Calculations on phosgenite-type Pb2CO3Br2 (under 7.5 GPa) with PBEsol yield a harmonic average of the effective mass of holes over crystal directions of 0.643 m₀.

With MACE-MPA-0 (machine-learned potential), we obtain for NiRb2Te2 [Immm, No. 71] (+1% [010] uniaxial strain) a strain energy Es of 0.271 meV/atom and a uniaxial tensile stress (negative in compression) of 0.249 GPa.

With PBEsol, we obtain for Ga4InBN6 [Cm, No. 8] a harmonic average of the effective mass of holes over crystal directions of 0.477 m₀.

Calculations on β-MnB with PET-OMat-S (machine-learned potential) yield a mean atomic volume of 8 A^3/atom. Experimentally, it has a volume of 8.59 Å³/atom (300 K, diffraction).

Calculations on Mo2W2SSe7 [P3m1, No. 156] with GFN1-xTB (tight binding) yield a mean atomic volume of 19 A^3/atom.

With r2SCAN, we obtain for Zn3CdTe4 [P-43m, No. 215] a mean atomic volume of 30 A^3/atom.

Calculations on PtPd3Si4 [Pm] (+3.6% biaxial strain in the (010) plane) with r2SCAN yield a density of states within about 0.2 eV of the Fermi energy of 0.271 states/eV per atom, a strain energy Es of 20.43 meV/atom and an average in-plane normal stress (+ tensile, − compressive) of 5.596 GPa.

Calculations on WS3 [P4/nmm, No. 129] with PBEsol (remark: doubtful) yield a relative energy vs. the P6/mmm polymorph of 3.99 meV/atom.

Calculations on a two-dimensional (2D) nanosheet of Ge3Si3P4As2 (under an in-plane biaxial strain of +2%) with PBEsol (remark: doubtful) yield an electron affinity (EA) of 4.1 eV.

Calculations on wurtzite ZnS [P63mc, No. 186] with PBEsol yield a min. optical phonon freq. at Γ (imag. as negative) of 65.12 1/cm and an average ε∞ of 5.990. In the lab, ZnS (phase not stated) shows an electronic permittivity of 5.

Calculations on PbTeO3 [P21/m, No. 11] with SevenNet-l3i5 (machine-learned potential) (remark: without LO-TO splitting) yield a highest Γ-point phonon frequency of 678 1/cm.

With HSE06@PBE, we obtain for Zn3MgO4 [P3m1, No. 156] a calculated band gap Eg of 3.0 eV. As measured, Zn3MgO4 (alloy, P63mc) has a band gap of 3.83 eV (film, optical absorption).

With PET-OMAD-S (machine-learned potential), we obtain for TiSiC2 [R3m, No. 160] a min. optical phonon freq. at Γ (imag. as negative) of 158.0 1/cm.

Calculations on Sn2Ru [I4/mcm, No. 140] with PET-MAD-S 1.6 (machine-learned potential) yield a mean atomic volume of 20 A^3/atom. As measured, it has a volume of 19.37 Å³/atom (diffraction).

With RPBE, we obtain for Fe3Mn [P4/mmm, No. 123] (+1% equibiaxial strain in (110)) a mean atomic volume of 12 A^3/atom.

Calculations on NbRu2TiO8 [Cmmm, No. 65] with PET-OMat-S (machine-learned potential) yield a bulk modulus B0 of 214 GPa.

With rev-vdW-DF2, we obtain for Sn3Si3C4Ge2 [P3m1, No. 156] a formation energy of 0.4 eV/atom.

Calculations on WHfCN [P3m1, No. 156] with PW91 yield a density of states within about 0.2 eV of the Fermi energy of 0.365 states/eV per atom and a mean Fermi speed of 3.624 10⁵ m/s.

Calculations on Ni6Co3Fe2Mn [Pmm2, No. 25] (in the MnFe2Pd3Ni6 lattice) with PBEsol yield a mean nearest-neighbour distance of 2.539 angstrom and an average distance from the Co site to its 12 nearest neighbors of 2.565 angstrom.

Calculations on SiGe9 [Imm2] with PBEsol yield a mean atomic volume of 23 A^3/atom.

Calculations on Hf3ZrO8 [C222, No. 21] with PBE yield a mean atomic volume of 14 A^3/atom.

With RPBE, we obtain for GaInCu2O4 [P-3m1, No. 164] (remark: without LO-TO splitting) a highest Γ-point phonon frequency of 657 1/cm.

With LDA, we obtain for W2Mo2S3Te5 [Pm] (-0.75% uniaxial strain along [100]) (remark: doubtful) a CBM effective mass of 0.68 m₀.

With MS2, we obtain for Ti5ZrN6 [C2/m, No. 12] (remark: doubtful: it includes the strain energy of another functional's geometry) a formation energy of -1.8 eV/atom.